lithium antimonide (Li<sub>3</sub>Sb) in Fm-3m, compare: structure | DFT-LDA | DFT-LDA atomic volume: 16.23 Å3/atom | LDA formation energy: -0.704 eV atom⁻¹; vs measured: volume = 17.64 Å³/atom (diffraction)
tantalum nickel hydride (Ta<sub>2</sub>NiH<sub>3</sub>) in Cc, compare: mixture | DFT-LDA | DFT-LDA atomic volume: 8.50 Å3/atom | LDA formation energy: -0.330 eV atom⁻¹
niobium molybdenum silicide (Nb<sub>2</sub>MoSi<sub>2</sub>) in P4/mbm, compare: mixture | DFT-LDA | DFT-LDA atomic volume: 14.82 Å3/atom | LDA formation energy: -0.600 eV atom⁻¹
beta-B<sub>2</sub>O<sub>3</sub>, compare: structure | DFT-LDA | DFT-LDA atomic volume: 7.29 Å3/atom | LDA formation energy: -2.732 eV atom⁻¹; vs measured: B2O3 (P3121): volume = 9.05 Å³/atom (diffraction); B2O3 (amorphous): formation enthalpy = -1254.5 kJ/mol (298 K)
lutetium rhenium nitride (LuReN<sub>3</sub>) in Pnma, compare: mixture | DFT-LDA | DFT-LDA atomic volume: 10.79 Å3/atom | LDA formation energy: -1.044 eV atom⁻¹
calcite-type AlBO<sub>3</sub>, compare: mixture | DFT-LDA | DFT-LDA atomic volume: 7.71 Å3/atom | LDA formation energy: -3.085 eV atom⁻¹; vs measured: volume = 7.91 Å³/atom (diffraction)
hexagonal DyFe3Co2 in P6/mmm, #191, compare: mixture | DFT-LDA (remark: 4f levels left out) | DFT-LDA atomic volume: 12.64 Å3/atom | LDA formation energy: -0.005 eV atom⁻¹
intermetallic ScCr<sub>2</sub>Zn in P4/nmm, compare: mixture | DFT-LDA | DFT-LDA atomic volume: 13.75 Å3/atom | LDA formation energy: -0.048 eV atom⁻¹ | maximum local magnetic moment (LDA): 0.00 μB